{"compound": "Hf2Ni2AlSb", "space_group": "I-42d", "system": "(100) surface, 10.5 Å film", "method": "r²SCAN+rVV10", "EA [eV]": 4.13}
{"compound": "WMoS4", "space_group": "Cmm2, #35", "system": "two-dimensional crystal, number of layers: 4", "method": "LDA", "EA [eV]": 4.53}
{"compound": "Ca2MoO5", "space_group": "C2", "system": "(100) surface, 4.3 Å film", "method": "HSE06", "average nearest-neighbour interatomic distance [Å]": 1.910, "film thickness measured between the outermost atomic centers [Å]": 3.415, "minimum atomic pair distance r_min [Å]": 1.706}
{"compound": "Ag4Ga4Se7S", "space_group": "P1, #1", "method": "HSE06", "calculated band-gap energy [eV]": 1.59}
{"compound": "Bi2VSbO8", "space_group": "I-4, #82", "method": "HSEsol+SOC", "transverse acoustic velocity v_T in polycrystalline form [km s⁻¹]": 1.893, "elastic-constant Debye temperature T_D [K]": 272.9}
{"compound": "Na2ThF6", "space_group": "P-31m", "system": "(11-20) surface, 8.4 Å film", "method": "PET-MAD-S 1.6 (machine-learned potential)", "surface energy per unit area [J m⁻²]": 0.55}
{"compound": "AgCdGaTe3", "space_group": "Cm", "method": "r²SCAN+D3(BJ)", "remark": "doubtful", "hole effective mass (harmonic mean over directions) [m₀]": 0.141}
{"compound": "Mo4Rh5Zn", "space_group": "P4/mmm", "system": "(101) surface, 8.1 Å film", "method": "HSE06", "D(E) averaged from about 0.2 eV below to about 0.2 eV above E_F [states/eV per atom]": 0.599}
{"compound": "Pt3Bi4Te2", "space_group": "P31m", "system": "(10-10) surface, 6.1 Å film", "method": "r2SCAN", "work function [eV]": 4.57}
{"compound": "Sn6Ge2Te3Se5", "space_group": "I4/mmm, #139", "method": "r²SCAN+SOC", "remark": "doubtful: it includes the strain energy of another functional's geometry", "ΔH_mix relative to Sn3GeTe4 (P4/mmm) and Sn3GeSe4 (P4/mmm) [meV per atom]": 13.43}
{"compound": "ScIn6GaN8", "space_group": "C2/m", "system": "neutral N interstitial, 32-atom cell", "method": "HSE06", "calculated largest energy gap near the Fermi level [eV]": 1.103, "calculated electronic gap between occupied and empty levels [eV]": 1.103, "net spin magnetization integrated over the cell [μ_B]": 1, "largest single-site spin moment (m_max) [μ_B]": 0.229}
{"compound": "SrCuGaSi2", "space_group": "I-4m2", "system": "(100) surface, 8.5 Å film", "method": "HSE06", "D(E) averaged from about 0.2 eV below to about 0.2 eV above E_F [states/eV per atom]": 0.349}
{"compound": "SrAg2Te2", "space_group": "C2/c, #15", "method": "optPBE-vdW", "remark": "doubtful: it includes the strain energy of another functional's geometry", "heat of formation [eV per atom]": -0.69}
{"compound": "(001)-oriented wolframite-type gallium tantalate surface", "system": "9.9 Å slab", "measured": "bulk GaTaO4 (P2/c): band gap 4.61 eV (powder, diffuse reflectance)", "method": "HSE06", "calculated band-gap energy [eV]": 4.58}
{"compound": "Fe2CuAl3", "space_group": "P4/mmm, #123", "method": "PBEsol", "remark": "without LO-TO splitting", "highest phonon wavenumber at q = 0 (without LO–TO splitting) [1/cm]": 380}
{"compound": "RhCu4Al5", "system": "(110) thin film, around 9 Å thick, {310} surface in the parent cubic setting, substitutional Ni on the outermost Cu sites", "method": "PBEsol", "D(E) averaged from about 0.2 eV below to about 0.2 eV above E_F [states/eV per atom]": 0.442}
{"compound": "Ti3Zn2O", "system": "(001) thin film, approximately 8 Å thick, indexed in the ordered unit cell, with Zr on the outermost Ti sites", "method": "HISS", "remark": "doubtful: this k-mesh is coarse for a metal", "work function [eV]": 3.38}
{"compound": "(110)-oriented Y2Cu2Ga surface", "space_group": "Cmmm, #65", "system": "3.9 Å slab", "method": "r2SCAN", "D(E) averaged from about 0.2 eV below to about 0.2 eV above E_F [states/eV per atom]": 0.914}
{"compound": "CaGe2O5", "space_group": "P-1, #2", "method": "WC", "remark": "doubtful: it includes the strain energy of another functional's geometry", "heat of formation [eV per atom]": -2.15}
{"compound": "AsSe2", "space_group": "C2/m, #12", "system": "two-dimensional crystal, number of layers: 5", "method": "rVV10", "EA [eV]": 4.66}
{"compound": "Hf2Au3", "space_group": "I4/mmm", "system": "(110) surface, 7.3 Å film", "method": "r2SCAN", "surface energy per unit area [J m⁻²]": 1.42}
{"compound": "(100)-oriented Pd3Se surface", "space_group": "Cmcm, #63", "system": "3.8 Å slab", "method": "HSE06", "remark": "doubtful", "work function [eV]": 4.47}
{"compound": "MnNi2Zn", "space_group": "P4/mmm, #123", "system": "substitutional iron on the manganese site, 1-in-8 replacement", "method": "PBEsol", "a-axis length [Å]": 3.745, "c-axis length [Å]": 3.297, "average bond length at the dopant site (12 nearest neighbors) [Å]": 2.530, "change in average atomic volume [%]": -0.289}
{"compound": "YAl6", "space_group": "P4/nbm, #125", "system": "neutral native yttrium interstitial, supercell of 28 atoms", "method": "PBEsol", "D(E) averaged from about 0.4 eV below to about 0.4 eV above E_F [states/eV per atom]": 0.394}